Crystal & Symmetry & Case & Method & Remark & Result & expt. \\
\hline
cubic Pd2Si (palladium silicide) & Fm-3m, cubic & - & MACE-MPA-0 (machine-learned potential) & - & bulk modulus B 137 GPa & - \\
rhombohedral Bi8Te9 & R-3m, rhombohedral & (0001) plane strained biaxially by +1% & GFN1-xTB (tight binding) & - & total energy per atom referenced to zero strain 0.917 meV per atom; average in-plane stress (tensile positive) 0.487 GPa & - \\
monoclinic B2NP & Cm, monoclinic & (001) plane strained biaxially by -1.5% & GFN1-xTB (tight binding) & doubtful & m_e* 1.75 mₑ & - \\
simple cubic tin & - & - & optB86b-vdW & - & near-Fermi-level density of states (DOS, window half-width ≈ 0.2 eV) 0.583 states/eV per atom; Fermi velocity averaged over the Fermi surface 13.09 10⁵ m/s & - \\
monoclinic Cs2LiGaH4F2 & C2/m, monoclinic & -2% axial strain in the [001] direction & LDA & - & m_e* 0.55 mₑ & - \\
tetragonal CuCl (copper(I) chloride) & I4_1/amd, tetragonal & - & PET-MAD-S 1.6+D3(BJ) (machine-learned potential) & - & mean atomic volume 19.8 A^3/atom & CuCl (P63mc): volume = 21.25 Å³/atom (diffraction) \\
monoclinic Ca2CoAs2O8 & C2/m, monoclinic & - & PBE+U & - & cell length a 11.57 Å; lattice parameter b 5.354 Å; unit-cell edge length c 6.660 Å; lattice parameter β (conventional cell) 112.9 degrees & - \\
orthorhombic LiSbWO6 & Imma, orthorhombic & - & GGA-PBEsol & doubtful & hole effective mass m_h* harmonically averaged over directions 2.619 mₑ & - \\
LuYIn4Ga2 & Pmm2 & - & vdW-DF-C09 & - & mean atomic volume 22.0 A^3/atom & - \\
tetragonal CdSnO2 & I4mm, tetragonal & - & HSE06@PBE & - & computed minimum direct band gap 1.300 eV & - \\
TaCoNiSi2 & I-4m2 & on the lattice of HfCoNiSi2 & GGA-PBE & - & near-Fermi-level density of states (DOS, window half-width ≈ 0.2 eV) 0.504 states/eV per atom; spin polarization around the Fermi energy -13.11 %; largest single-site spin moment (m_max) 0.680 μ_B & - \\
CuPt-ordered In0.5Al0.5P & R3m, rhombohedral & - & GFN1-xTB (tight binding) & - & mean atomic volume 23.8 A^3/atom & - \\
trigonal ordered Ge0.875Si0.125 & P3m1, trigonal & - & GGA-PBE & - & mean atomic volume 23.4 A^3/atom & - \\
cubic LuAuSn & F-43m, cubic & under an applied pressure of 3 GPa & GGA-PBEsol & - & mean atomic volume 22.9 A^3/atom & LuAuSn (F-43m) at ambient pressure: volume = 23.58 Å³/atom (diffraction) \\
epsilon-molybdenum(VI) oxide & - & uniaxially strained by +1.6% along [010], zero transverse strain & HSE06@PBE & - & computed bandgap energy 3.35 eV & unstrained MoO3 (Pnma): band gap = 2.9 eV \\
monoclinic In2Ga3AlP6 & Cm, monoclinic & - & GGA-PBE & - & hole effective mass m_h* harmonically averaged over directions 0.202 mₑ & - \\
tetragonal Ge2ZrTiO6 & P4mm, tetragonal & - & MACE-MPA-0 (machine-learned potential) & without LO-TO splitting & top zone-centre optical mode 829 cm⁻¹ & - \\
orthorhombic Mn2CoNi & Pmmm, orthorhombic & (001) plane strained biaxially by +1% & GGA-PBEsol & - & perpendicular strain ε_⊥ along the (001) normal -0.513 % & - \\
tetragonal Sr2RuSnO6 & I4/m, tetragonal & +1.6% axial strain in the [001] direction & r²SCAN & - & near-Fermi-level density of states (DOS, window half-width ≈ 0.2 eV) 0.527 states/eV per atom; spin polarization around the Fermi energy -99.98 %; largest single-site spin moment (m_max) 1.439 μ_B & - \\
cubic TiCo2Be & Fm-3m, cubic & - & GGA-PBE & - & Fermi velocity averaged over the Fermi surface 3.326 10⁵ m/s & - \\
marcasite-type ruthenium diarsenide & Pnnm, orthorhombic & (001) plane strained biaxially by +3% & r²SCAN & - & mean atomic volume 17.6 A^3/atom & unstrained RuAs2 (Pnnm): volume = 16.61 Å³/atom (diffraction) \\
hexagonal ordered Ta0.5Nb0.5C & P-6m2, hexagonal & - & PET-OMAD-S (machine-learned potential) & - & formation enthalpy -0.59 eV atom⁻¹ & - \\
wurtzite BAs & P63mc & - & GGA-PBEsol & - & modulus of rigidity (Hill average) 129.7 GPa; Hill-averaged Young's modulus 297.9 GPa; c11 332.1 GPa; c12 58.97 GPa; c13 28.33 GPa & BAs (cubic, F-43m): Young's modulus = 388 GPa (single crystal); BAs (zincblende, F-43m): shear modulus = 128 GPa (single crystal, averaged) \\
ZrNBr (zirconium nitride bromide) & - & atomically thin sheet, biaxially strained in plane by +1% & LDA & without LO-TO splitting & top zone-centre optical mode 639 cm⁻¹ & - \\